Crystal & Space group & Functional & Atomic volume [Å3/atom] & measured \\
\hline
GaNbO4 & I-4 & r2SCAN+rVV10 & 23.6 & GaNbO4 (C2): volume = 12.59 Å³/atom (diffraction) \\